According to DFT (PBEsol), ordered AlP$_{0.5}$Sb$_{0.5}$ [R3m] ((0001) biaxial strain, ε$_{∥}$ = +2%, ε$_{⊥}$ = 0) has an energy relative to the unstrained structure of 9.172 meV/atom and a mean in-plane stress (negative in compression) of 2.894 GPa.
According to DFT (PBE), Mg$_{2}$AuIn [Pmm2] ((010) biaxial strain, ε$_{∥}$ = +2%, ε$_{⊥}$ = 0) has an average nearest-neighbor distance ⟨d$_{NN}$⟩ of 2.935 Å, a smallest first-neighbour distance of indium of 3.020 Å and a maximum first-shell bond length around indium of 3.530 Å.
Experiment gives LaNbO4 (monoclinic fergusonite, C2/c) a band gap of 4.35 eV (powder, UV-vis diffuse reflectance). According to DFT-LDA, LaNbO$_{4}$ [P$\bar{4}$m2] has a calculated smallest valence-to-conduction band gap at the same k-point of 1.726 eV.
According to PET-OMAD-S (machine-learned potential), AlGaAsP [Pmm2] (+2.4% biaxial strain in the (010) plane) has an energy relative to the unstrained structure of 11.16 meV/atom and a mean in-plane stress (negative in compression) of 3.424 GPa.
According to DFT (PBE), ordered Sc$_{0.5}$Al$_{0.5}$N [P3m1] (8 GPa) has a softest optical mode frequency at q = 0 (negative if unstable) of 206.5 1/cm and a one-third of the trace of the high-frequency dielectric tensor of 5.854.
According to DFT (PBE), a sheet of Cd2AsBr (+0.8% uniaxial strain in its plane, at right angles to a shortest lattice vector) has an average nearest-neighbor distance ⟨d$_{NN}$⟩ of 2.660 Å, a separation of the outermost nuclei along the surface normal of 3.920 Å and a maximum first-shell bond length around bromine of 2.917 Å.
According to WC, parascandolaite (KMgF$_{3}$) (remark: doubtful) has a directionally averaged hole effective mass (harmonic mean) of 2.593 m0.
In experiments on AlN (P63mc), the bulk modulus is 210 GPa (wurtzite, 300 K). At the MACE-MPA-0 (machine-learned potential) level, wurtzite AlN [P63mc] shows a K$_{0}$ of 176 GPa.
According to PET-OMat-S (machine-learned potential), PtCo$_{3}$SiS$_{2}$ [R$\bar{3}$m] (15 GPa) has an atomic volume of 12.3 Å^3/atom.
At the HSE06 hybrid DFT level, MoCrC2S2 [P2/m] shows a calculated band-gap energy of 0.00 eV.
At the DFT-LDA level, ordered Si$_{0.5}$Ge$_{0.5}$ [P3m1] (under uniaxial strain of +1.2% in the [11$\bar{2}$0] direction) shows an atomic volume of 20.7 Å^3/atom.
At the SCAN level, GeSi$_{11}$ [P3m1] (remark: doubtful: it includes the strain energy of another functional's geometry) shows an enthalpy of formation of 0.02 eV per atom.
According to WC, RbLaAu$_{4}$O$_{8}$ [I$\bar{4}$] (-2.4% (001) biaxial strain) (remark: doubtful) has a directionally averaged hole effective mass (harmonic mean) of 3.836 m0.
At the GLLB-SC level, ordered Ge$_{0.5}$Si$_{0.5}$C [P6$_{3}$mc] (constrained to the TiSiC$_{2}$ lattice) shows a directionally averaged hole effective mass (harmonic mean) of 0.569 m0.
According to DFT (PBE), hcp Mg (remark: doubtful) has a mean Fermi speed of 9.240 10⁵ m/s.
At the DFT (PBE) level, VSe$_{2}$ [P$\bar{3}$m1] (remark: not the ground state; doubtful) shows a net magnetization of 0.10 Bohr magnetons per atom.
At the DFT (PBEsol) level, Nb$_{2}$AlC MAX phase [P6$_{3}$/mmc] ((11$\bar{2}$0) biaxial strain, ε$_{∥}$ = +1.6%, ε$_{⊥}$ = 0) shows a DOS within ~0.2 eV of E$_{F}$ of 0.415 states/eV per atom, an energy relative to the unstrained structure of 9.647 meV/atom and a mean in-plane stress (negative in compression) of 6.545 GPa.
According to DFT (PBEsol), ordered Cd$_{0.2}$Zn$_{0.8}$S [R3m] (+3% shear deformation between [0001] and [1$\bar{1}$00]) has a directionally averaged hole effective mass (harmonic mean) of 0.511 m0, an energy relative to the unstrained structure of 1.379 meV/atom and a τ$_{shear}$ of 0.727 GPa.
According to r2SCAN meta-GGA, Na$_{3}$SbAs$_{2}$Cl$_{2}$ [Fmm2] (4.5 GPa) (remark: doubtful) has a DOS within ~0.2 eV of E$_{F}$ of 0.288 states/eV per atom.
According to PET-OMat-S (machine-learned potential), Nb4V2C3N3 [P3m1] (remark: without LO-TO splitting) has a highest phonon wavenumber at q = 0 (without LO–TO splitting) of 654 1/cm.
According to DFT-LDA, TaCo7 [P4/mmm] (remark: doubtful: it includes the strain energy of another functional's geometry) has an enthalpy of formation of -0.08 eV per atom.
At the DFT (PBE) level, CuAu-ordered In$_{0.5}$Ga$_{0.5}$P [P$\bar{4}$m2] (+1.5% (001) biaxial strain) shows a strain component in the direction normal to (001) of -1.406 %.
According to PET-OMat-S+D3(BJ) (machine-learned potential), chalcopyrite MgSiAs2 [I-42d] has an atomic volume of 23.2 Å^3/atom.
According to DFT-LDA, RuAg [P-6m2] has a mean Fermi speed of 3.159 10⁵ m/s.